Simulation summary

compound	method	result	expt.
wolframite-type MgMoO4	DFT-PBEsol	mean high-frequency relative permittivity 4.859; n_∞ (orientational average) 2.204	MgMoO4 (C2/m): refractive index 1.84 (powder, at 589 nm, greatest principal value, grain immersion in white light)
KCl	AM05	mean high-frequency relative permittivity 2.299; n_∞ (orientational average) 1.516; birefringence Δn (n_e − n_o) 0.000	electronic permittivity 2.19 (square of refractive index), refractive index 1.4904 (sylvine, at 589.3 nm, 298 K)